First-principles data

Os2NbAl (Fm-3m, no. 225) | r2SCAN | volume 14.8 Å³/atom
SrCdSbH (P4/nmm, no. 129) | r2SCAN | volume 23.3 Å³/atom
V2BeB3 (P63/mmc, no. 194) | r2SCAN | volume 8.1 Å³/atom
NiCrO3 (P-1, no. 2) | r2SCAN+U | volume 9.6 Å³/atom
EuB4O7 (C2, no. 5) | r2SCAN | volume 8.5 Å³/atom; vs expt.: EuB4O7 (Pmn21): volume 8.41 Å³/atom (diffraction)
LaEuO2Se (Cmcm, no. 63) | PBE | volume 20.4 Å³/atom
BiMn5Te8 (P3m1, no. 156) | r2SCAN+rVV10 | volume 27.1 Å³/atom
Li2MgFeH6 (P-3m1, no. 164) | r2SCAN | volume 9.4 Å³/atom
NpCm2O5 (R-3m, no. 166) | r2SCAN | volume 14.4 Å³/atom
LiTaN2 (I41/amd, no. 141) | r2SCAN+rVV10 | volume 10.0 Å³/atom
double perovskite Bi2NiMnO6 (P21/c, no. 14) | r2SCAN+U | volume 11.6 Å³/atom
RbIO4 (I41/a) | rev-vdW-DF2 | volume 19.0 Å³/atom; vs expt.: volume 19.04 Å³/atom (diffraction)
YIrSn (P-62m, no. 189) | r2SCAN | volume 21.1 Å³/atom
Cs2CaSi4 (P21/m, no. 11) | r2SCAN | volume 32.3 Å³/atom
RbCo4O8 (P63/mmc, no. 194) | r2SCAN | volume 14.0 Å³/atom
defect stannite CdIn2Te4 | r2SCAN+rVV10 | volume 35.1 Å³/atom; vs expt.: CdIn2Te4 (I-4): volume 34.10 Å³/atom (diffraction)